DFT results

Compound	Symmetry	Theory	Remark	Result	measured
AgMg2GaS4	I-42m	Boltzmann equation in the hybrid HSE06	-	ratio of the best direction's lattice thermal conductivity to the worst's at 300 K by the Boltzmann equation in HSE06 1.12; lattice thermal conductivity in its worst direction at 300 K by the Boltzmann equation in HSE06 3.45 W/(m K); mean width of the phonons, as a share of their frequency, in HSE06 at 300 K 2.0 %; mean lattice thermal conductivity at 300 K by the Boltzmann equation in HSE06 3.73 W/(m K)	-
Hf4CuN2	Cmcm	Boltzmann equation in the hybrid HSE06	without scattering by electrons; metallic, and in good metals electrons carry most of the heat; the lattice part leaves out scattering by electrons, so may be too high	ratio of the best direction's lattice thermal conductivity to the worst's at 300 K by the Boltzmann equation in HSE06 1.71; lattice thermal conductivity in its worst direction at 300 K by the Boltzmann equation in HSE06 12.32 W/(m K); mean lattice thermal conductivity at 300 K by the Boltzmann equation in HSE06 15.74 W/(m K); mean lattice thermal conductivity in HSE06 at 300 K in grains of 20 nm 4.78 W/(m K)	-
palladium chromium fluoride PdCrF6	P-1	Boltzmann equation in the hybrid HSE06	without scattering by spins	ratio of the best direction's lattice thermal conductivity to the worst's at 300 K by the Boltzmann equation in HSE06 1.67; lattice thermal conductivity in its worst direction at 300 K by the Boltzmann equation in HSE06 7.10 W/(m K); mean lattice thermal conductivity in HSE06 at 300 K 9.38 W/(m K)	-
MgHg4Te5	I-4m2	Boltzmann equation in the hybrid HSE06	k-mesh untested	ratio of the best direction's lattice thermal conductivity to the worst's at 300 K by the Boltzmann equation in HSE06 1.31; lattice thermal conductivity in its worst direction at 300 K by the Boltzmann equation in HSE06 0.87 W/(m K); mean lattice thermal conductivity at 300 K by the Boltzmann equation in HSE06 1.05 W/(m K)	-
delafossite copper(I) ferrite	R-3m	Boltzmann equation in the hybrid HSE06	without scattering by spins	ratio of the best direction's lattice thermal conductivity to the worst's at 300 K by the Boltzmann equation in HSE06 2.03; lattice thermal conductivity in its worst direction at 300 K by the Boltzmann equation in HSE06 17.87 W/(m K); mean lattice thermal conductivity in HSE06 at 300 K 24.0 W/(m K)	thermal conductivity 8.6 W/(m K) (301 K)
LiNiPO4	Cmcm	Boltzmann equation in the hybrid HSE06	without scattering by spins	ratio of the best direction's lattice thermal conductivity to the worst's at 300 K by the Boltzmann equation in HSE06 1.09; lattice thermal conductivity in HSE06 at 300 K in the worst direction 7.80 W/(m K); mean lattice thermal conductivity at 300 K by the Boltzmann equation in HSE06 8.20 W/(m K)	-
titanium vanadium oxide TiV2O4	Fd-3m	Boltzmann equation in the hybrid HSE06	without scattering by spins	ratio of the best direction's lattice thermal conductivity to the worst's at 300 K by the Boltzmann equation in HSE06 1.00; lattice thermal conductivity in its worst direction at 300 K by the Boltzmann equation in HSE06 29.17 W/(m K); mean lattice thermal conductivity in HSE06 at 300 K 29.2 W/(m K)	-